Simulation summary

PET-OMAD-S (machine-learned potential) predicts that VBaO3 in Cmmm has a B_0 of 187 GPa. PET-MAD-S 1.6 (machine-learned potential) gives PbSi7C3Ge5 in R3m a B_0 of 93 GPa. PET-OMat-S (machine-learned potential) gives Ni3Co3VMn in Amm2 a B_0 of 172 GPa. DFT (r2SCAN) gives CaSb4 in P21/c a B_0 of 30 GPa. DFT (r2SCAN) predicts that Al5NiCoTa in Pmm2 (using the TaNbNiAl5 cell parameters) has a B_0 of 97 GPa. PET-OMat-S (machine-learned potential) gives Ni7PtCoPd3 in Pmm2 a B_0 of 185 GPa. As measured, CO2 (Pa-3) has a bulk modulus of 8 GPa (from measured speeds of sound). BEEF-vdW predicts that CO2 in Cmce has a B_0 of 10 GPa. DFT (PBEsol) gives Al8Sn in I4/mmm a B_0 of 74 GPa.